Calculated properties

## LaYAg2Pb2 (P3m1)
HSE06 results
calculated energy gap: 0.0 eV

## F6 Li1 Pu1 V1 (P$\bar{3}$1c)
HSE06 results
calculated energy gap: 2.7 eV

## Am1 I5 (Cm)
HSE06 results
calculated energy gap: 0.8 eV

## As1 Ba6 S2 Se3 (C2/m)
r2SCAN+rVV10 results
calculated energy gap: 0.6 eV

## Ba1 Er2 S4 (Pnma)
HSE06 results
remark: 4f levels left out
calculated energy gap: 2.6 eV

## Li3Pm2TmSe6 (C2/m)
r²SCAN results
remark: 4f levels left out
calculated energy gap: 1.9 eV

## Ba5 Pd2 (C2/c)
r²SCAN results
calculated energy gap: 0.0 eV

## Ag2 Cs1 F8 Hg1 (P$\bar{1}$)
HSE06 results
calculated energy gap: 0.0 eV

## ordered Cs$_{0.625}$K$_{0.375}$I (R$\bar{3}$m)
r2SCAN+rVV10 results
calculated energy gap: 4.4 eV

## Ca1 Fe1 O1 Se1 (Pnma)
HSE06 results
calculated energy gap: 3.0 eV
experimental value: optical gap 1.83 eV (taking the gap as indirect, at room temperature, by optical absorption, on a single crystal)

## barium perchlorate (Ba(ClO$_{4}$)$_{2}$) (Fddd)
HSE06 results
calculated energy gap: 8.0 eV

## Bi1 Eu2 In1 O7 (Imma)
HSE06 results
calculated energy gap: 2.2 eV

## O7 P2 Ru1 (P$\bar{1}$)
HSE06 results
calculated energy gap: 2.3 eV

## Ni1 Te3 Tl1 U1 (Cmcm)
HSE06 results
calculated energy gap: 1.1 eV

## Co3 Er1 Ga2 (P6/mmm)
r²SCAN results
remark: 4f levels left out
calculated energy gap: 0.0 eV

## Sr3Ce2ZrP6 (C2/m)
HSE06 results
calculated energy gap: 0.7 eV

## Br1 I2 Rb1 Sn1 (P2$_{1}$/m)
r2SCAN+rVV10 results
calculated energy gap: 2.7 eV

## Ba2 In1 La1 Se4 (P2/m)
HSE06 results
calculated energy gap: 0.5 eV

## Cl8 Na1 Tl1 V2 (R$\bar{3}$)
HSE06 results
calculated energy gap: 3.5 eV

## NH$_{4}$La(C$_{2}$O$_{4}$)(SO$_{4}$)·H$_{2}$O (P2$_{1}$/c)
r2SCAN+rVV10 results
calculated energy gap: 3.9 eV

## La1 Te2 Y1 (R3m)
HSE06 results
calculated energy gap: 0.0 eV

## Na$_{3}$(NO$_{3}$)(SO$_{4}$)·H$_{2}$O (P2$_{1}$/m)
r2SCAN+rVV10 results
calculated energy gap: 3.8 eV

## Ca2Ni3PdP4 (P-4m2)
HSE06 results
calculated energy gap: 0.0 eV

## Li1 O6 Pu2 Rb3 (C2/m)
HSE06 results
calculated energy gap: 2.6 eV